First-principles data

MgZnSi2P4 [I-4]
functional: r²SCAN
average volume per atom: 19.9 A^3/atom

Sc5RuPd4 [P4/mmm]
functional: GGA-PBEsol
average volume per atom: 17.1 A^3/atom

Be2SiGePSbAs2 [P1]
functional: r²SCAN
average volume per atom: 20.1 A^3/atom

Ba2Bi2O2Te3 [C2/m]
functional: SevenNet-0 (machine-learned potential)
average volume per atom: 31.4 A^3/atom

Be4SiC3N8 [C2]
functional: GGA-PBEsol
average volume per atom: 6.7 A^3/atom

ScPO3 [R3m]
functional: WC
average volume per atom: 14.1 A^3/atom

Ca4AlGa3O10 [C2]
functional: GGA-PBEsol
average volume per atom: 11.8 A^3/atom

CrMn2Ni5 [I4/mmm]
functional: PET-OMat-S (machine-learned potential)
average volume per atom: 11.5 A^3/atom

SrMgBiI [R-3m]
functional: HSE06+D3
average volume per atom: 37.3 A^3/atom

Mg3Pd4Sb [C2/m]
functional: GGA-PBEsol
average volume per atom: 16.1 A^3/atom

MgLaPdAg [R3m]
functional: PET-OMAD-S (machine-learned potential)
average volume per atom: 22.5 A^3/atom

Ta4Re3Ir [Pmmm]
functional: PET-OMAD-S (machine-learned potential)
average volume per atom: 15.9 A^3/atom

BaSrTiSnO6 [F-43m]
functional: GGA-PBEsol
average volume per atom: 13.0 A^3/atom

bcc Fe [Im-3m]
functional: PET-OMat-S (machine-learned potential)
average volume per atom: 11.4 A^3/atom
experiment: volume 11.78 Å³/atom (diffraction)

In4GaB3Sb8 [P3m1]
functional: GGA-PBEsol
average volume per atom: 26.9 A^3/atom

Cs2TaI6 [Fm-3m]
functional: GGA-PBEsol
average volume per atom: 40.8 A^3/atom

RbKZn2P2 [P-3m1]
functional: r²SCAN+rVV10
average volume per atom: 24.7 A^3/atom

Gd3GaO [Pm-3m]
functional: PET-OMat-S (machine-learned potential)
average volume per atom: 21.8 A^3/atom

Mg2Si [Fm-3m]
functional: r²SCAN
average volume per atom: 21.1 A^3/atom
experiment: volume 21.22 Å³/atom (diffraction)

Nb2W8Mo [C2/m]
functional: r²SCAN
average volume per atom: 16.2 A^3/atom

TiSn2S2Se4 [C2/m]
functional: r²SCAN+D3(BJ)
average volume per atom: 24.0 A^3/atom

La4SbS3 [Pmmm]
functional: PET-MAD-S 1.6 (machine-learned potential)
average volume per atom: 27.7 A^3/atom

Hf2TiSe4Te2 [Cm]
functional: r²SCAN+D3(BJ)
average volume per atom: 26.2 A^3/atom

Ba4Mg4Pb3Ge [I4mm]
functional: GGA-PBEsol
average volume per atom: 31.8 A^3/atom